MACE-MPA-0 (machine-learned potential) run on Sc2LaBiO6 (Cc) finished: bulk elastic modulus = 103 GPa
PBEsol run on ZrGeO4 (zirconium orthogermanate) (Cmmm) finished: bulk elastic modulus = 218 GPa; vs expt.: ZrGeO4 (I41/a): bulk modulus = 238 GPa (high-pressure angle-dispersive powder X-ray diffraction)
PBEsol run on CuAuMg6Zn4 (Imm2) finished: bulk elastic modulus = 52 GPa
PET-OMAD-S (machine-learned potential) run on ZnHg2PbS4 (I-42m) finished: bulk elastic modulus = 53 GPa